First-principles data

Compound & Symmetry & Functional & Result & experimental value \\
\hline
Bi3O4I & P4/mmm & HSE06 & theoretical least direct gap 2.75 eV & - \\
Na5IO6 & C2/m & HSE06 & theoretical least direct gap 4.17 eV; theoretical band gap with spin-orbit coupling 3.98 eV & - \\
LiP3H2 & Pna21 & HSE06 & theoretical least direct gap 3.05 eV & - \\
YFe₂O₅ & No. 2 & r²SCAN+U & theoretical least direct gap 0.45 eV & - \\
Ga₂AlIrO₆ & No. 11 & HSE06 & theoretical least direct gap 2.65 eV; theoretical band gap with spin-orbit coupling 2.46 eV; density 7.15 g/cm³; energy above competing phases 66 meV/atom & - \\
BaSnO₃ (barium stannate) & No. 148 & HSE06 & theoretical least direct gap 4.81 eV; theoretical band gap with spin-orbit coupling 4.40 eV & BaSnO3 (cubic perovskite, Pm-3m): smallest direct gap 3.1 eV (single crystal, optical transmission), band gap 3.17 eV (single crystal, 5 K, optical absorption) \\
SrSi6N8 & Pmn21 & HSE06 & theoretical least direct gap 3.59 eV & - \\
Cs₂ThSb₂ & No. 72 & r²SCAN+rVV10 & theoretical least direct gap 1.20 eV & - \\
Mg₃ZnO₄ & No. 139 & r2SCAN & theoretical least direct gap 4.50 eV & - \\
Li₂MgCl₄ & No. 65 & HSE06 & theoretical least direct gap 7.35 eV & - \\
NaLiSc₂Hf₄S₁₂ & No. 12 & r²SCANh & theoretical least direct gap 2.80 eV; theoretical band gap with spin-orbit coupling 2.23 eV; density 4.44 g/cm³; energy above competing phases 1 meV/atom & - \\
K2NiTe2 & Immm & HSE06 & theoretical least direct gap 2.24 eV; theoretical band gap with spin-orbit coupling 1.16 eV & - \\
BiZrO₄ & No. 2 & HSE06 & theoretical least direct gap 2.51 eV; theoretical band gap with spin-orbit coupling 2.51 eV; density 7.64 g/cm³; energy above competing phases 57 meV/atom & - \\
TiGe₂O₆ & No. 150 & HSE06 & theoretical least direct gap 4.17 eV; theoretical band gap with spin-orbit coupling 4.13 eV; density 5.66 g/cm³; energy above competing phases 134 meV/atom & - \\
MgGa₂SnN₄ & No. 7 & HSE06 & theoretical least direct gap 2.58 eV; theoretical band gap with spin-orbit coupling 2.58 eV; density 5.61 g/cm³; energy above competing phases 13 meV/atom & - \\
NaLa₂CoO₆ & No. 14 & r2SCAN & theoretical least direct gap 0.49 eV & - \\
Ba2HfSnO6 & Fm-3m & HSE06 & theoretical least direct gap 5.91 eV; density 7.78 g/cm³; energy above competing phases -8 meV/atom & - \\
LaBiGeO₆ & No. 149 & HSE06 & theoretical least direct gap 3.71 eV & - \\
LuAlTe₃ & No. 160 & HSE06+D3 & theoretical least direct gap 1.47 eV; theoretical band gap with spin-orbit coupling 0.74 eV; density 6.38 g/cm³; energy above competing phases 24 meV/atom & - \\
AlSb (aluminum antimonide) & No. 216 & HSE06 & theoretical least direct gap 2.31 eV & smallest direct gap 2.22 eV (single crystal, 300 K, p-type, electroreflectance) \\
Lu₂Si₂O₇ (lutetium pyrosilicate) & No. 92 & HSE06 & theoretical least direct gap 7.14 eV; theoretical band gap with spin-orbit coupling 7.02 eV & Lu2Si2O7 (C2/m): optical gap 7.15 eV (10 K, exciton peak in synchrotron VUV luminescence excitation) \\
AgHfF₇ & No. 4 & HSE06 & theoretical least direct gap 2.41 eV; theoretical band gap with spin-orbit coupling 2.40 eV & - \\
Be₁₃C₅N₂ & No. 119 & HSE06 & theoretical least direct gap 2.36 eV & - \\
Sc₃Sb₅O₁₂ & No. 217 & HSE06 & theoretical least direct gap 4.13 eV & - \\
NaLi₂Cu₃Zn₂Al₆S₁₄ & No. 21 & HSE06 & theoretical least direct gap 3.15 eV; density 2.92 g/cm³ & - \\
Na₂PaBr₆ & No. 58 & HSE06 & theoretical least direct gap 3.39 eV; theoretical band gap with spin-orbit coupling 3.15 eV & - \\
SbB₃O₆ & No. 36 & r2SCAN & theoretical least direct gap 5.44 eV & - \\
α-quartz silica & No. 154 & r²SCAN+U & theoretical least direct gap 6.89 eV & SiO2 (P42/mnm): optical gap 8.75 eV (single crystal, 290 K, optical absorption threshold) \\
Cu₃Nb₇O₁₉ & No. 176 & HSE06 & theoretical least direct gap 1.87 eV; theoretical band gap with spin-orbit coupling 1.68 eV & - \\
VSbO5 & P212121 & HSE06 & theoretical least direct gap 3.88 eV; theoretical band gap with spin-orbit coupling 3.88 eV & - \\
Ba2Sr2O(O2)3 & P4/m & HSE06 & theoretical least direct gap 4.47 eV & - \\
wurtzite AlN & P63mc & r2SCAN & theoretical least direct gap 4.88 eV & band gap 6.2 eV (adamantine, 300 K) \\